{"compound": "HfPtSSe3", "space_group": "Pm", "system": "two-dimensional (2D) nanosheet, 1 layer", "method": "HSE06", "computed energy gap [eV]": 1.22}
{"compound": "wurtzite MgTe", "space_group": "P63mc", "system": "(11-20) surface, 11.4 Å film", "method": "r²SCAN+rVV10", "computed energy gap [eV]": 3.25, "observed": "bulk MgTe (β, wurtzite, P63mc): band gap 3.49 eV (direct)"}
{"compound": "InS", "space_group": "P63/mmc", "system": "two-dimensional (2D) nanosheet, 3 layers", "method": "revPBE+D3(BJ)", "computed energy gap [eV]": 1.25, "observed": "bulk InS (orthorhombic, Pnnm): band gap 1.9 eV"}
{"compound": "Al2O3", "system": "slab cut parallel to the (100) plane, about 12 Å thick", "method": "HSE06@PBE", "computed energy gap [eV]": 6.05}
{"compound": "3R-MoTe2", "system": "two-dimensional (2D) nanosheet, 2 layers", "method": "rSCAN", "computed energy gap [eV]": 1.10, "observed": "MoTe2 (phase not stated): optical gap 1.1 eV (monolayer, approximate optical transition energy)"}
{"compound": "WSSe", "space_group": "R3m", "system": "sheet, 2 layers", "method": "optB86b-vdW", "computed energy gap [eV]": 0.98, "observed": "WSSe (R3m): optical gap 1.84 eV (film, 1 layer, photoluminescence band centre)"}
{"compound": "Li2NbBiO6", "space_group": "R-3", "method": "r2SCAN", "computed energy gap [eV]": 1.49}
{"compound": "Ga3Al2PAs4", "space_group": "R3m", "system": "(11-20) surface, 8.1 Å film", "method": "PBE+D3(BJ)", "computed energy gap [eV]": 1.20}
{"compound": "CdHgSeTe", "space_group": "R3m", "method": "HSEsol", "computed energy gap [eV]": 0.31}
{"compound": "BaAgBi", "space_group": "P63/mmc", "system": "(11-20) surface, 4.9 Å film", "method": "PBEsol", "computed energy gap [eV]": 0.78}
{"compound": "CrSn2", "space_group": "P6222", "system": "(0001) surface, 9.9 Å film", "method": "PBEsol", "computed energy gap [eV]": 0.00}
{"compound": "MnP-type PdSi", "space_group": "Pnma", "system": "(010) surface, 5.2 Å film", "method": "r2SCAN", "computed energy gap [eV]": 0.00, "observed": "bulk PdSi (B31, Pnma): band gap 0 eV (a metal, no gap)"}
{"compound": "InGaAsSb", "space_group": "R3m", "system": "(11-20) surface, 4.3 Å film", "method": "WC", "computed energy gap [eV]": 1.46}
{"compound": "LaYO3", "space_group": "P3m1", "system": "(11-20) surface, 5.7 Å film", "method": "PW91", "computed energy gap [eV]": 3.04}
{"compound": "Pt6Ta2Si", "space_group": "P-6", "method": "PBEsol", "computed energy gap [eV]": 0.00}
{"compound": "Sn2S3Se", "space_group": "Imm2", "system": "(110) surface, 10.5 Å film", "method": "HSE06@PBE", "computed energy gap [eV]": 1.49}